Calculated properties

Crystal & Space group & Method & Remark & Result & measured \\
\hline
Fe13Ge2 (31-3) & C2/m & DFT-r2SCAN & - & surface energy 2.19 J/m² & - \\
Ga4SnSb2Te & I-42m & r2SCAN+rVV10 & - & lattice thermal conductivity along a at 300 K by the Boltzmann equation in r2SCAN 14.91 W/(m K); lattice thermal conductivity along b at 300 K by the Boltzmann equation in r2SCAN 14.91 W/(m K); lattice thermal conductivity along c at 300 K by the Boltzmann equation in r2SCAN 13.32 W/(m K); free path beyond which half of the heat is carried at 300 K by the Boltzmann equation in r2SCAN 189.2 nm; mean lattice thermal conductivity with one isotope of each element at 300 K by the Boltzmann equation in r2SCAN 14.64 W/(m K); share of the heat-carrying phonons' scattering that is by four-phonon collisions at 300 K by the Boltzmann equation in r2SCAN 12.7 % & - \\
Cs3Ag3As2 & R-3m & r2SCAN+rVV10 & - & shear modulus 9 GPa; Young's modulus 24 GPa & - \\
β-Sr2GeN2 & - & DFT-r2SCAN & - & volume 18.8 Å³ per atom & Sr2GeN2 (P42/mbc): volume = 18.74 Å³/atom (diffraction) \\
ScRhGa3 (212) & Pnma & DFT-r2SCAN & - & work function 4.05 eV & - \\
TaNiPt2 & Pmmn & DFT-r2SCAN & - & spin polarisation of the current, negative for the minority spin 0.00 %; lowest plasma frequency of any direction 2.64 eV; highest plasma frequency of any direction 4.67 eV; resistivity times mean free path 15.1 10⁻¹⁶ Ω m²; resistivity times mean free path, along the best axis 11.0 10⁻¹⁶ Ω m²; resistivity times mean free path, along the worst axis 32.9 10⁻¹⁶ Ω m² & - \\
lutetium digermanate & C2/m & DD-RSH-CAM with spin-orbit coupling & - & calculated band gap 7.66 eV & - \\
zinc gallium oxide spinel & - & HSE06, on the structure from r2SCAN & - & electronic permittivity in HSE06 3.65 & electronic permittivity = 3.78 (single crystal, infrared ellipsometry) \\
NaP2 & C2/m & DFT-r2SCAN & - & bulk modulus 37 GPa & - \\
Ca5Ga6O14 & Cmc21 & PBE0 & without LO-TO splitting & highest zone-center phonon 791 cm⁻¹ & - \\
Al2SbP & I-42d & an optimally tuned hybrid (PBE-based, with a spin-orbit correction) & - & calculated excess of the least direct gap over the band gap, by the optimally tuned hybrid 0.00 eV & - \\
Zr6NiSb2 & P-62m & Ziman's formula (on r2SCAN's electron-phonon coupling, with PBEsol's spin-orbit correction) & - & rise of the phonon-limited resistivity with temperature at 300 K in r2SCAN, with any correction for spin-orbit coupling 0.358 % per K & - \\
HgTeI & C2/m & r2SCAN+rVV10 & - & magnetic moment 0.00 μB per atom & - \\
LiSr2ReO6 & I4/m & Meep, on r2SCAN+rVV10 with the gap of HSE06 & - & efficiency of a flat lens's zone at 532 nm 50.5 % & - \\
InAlO3 & P63/mmc & r2SCAN's bands fitted to HSE06's (with spin-orbit coupling) & - & band gap of the bands used, in HSE06 with spin-orbit coupling 4.11 eV & - \\
Fe6Ga2Al (10-1) & C2/m & DFT-r2SCAN & - & work function 3.94 eV & - \\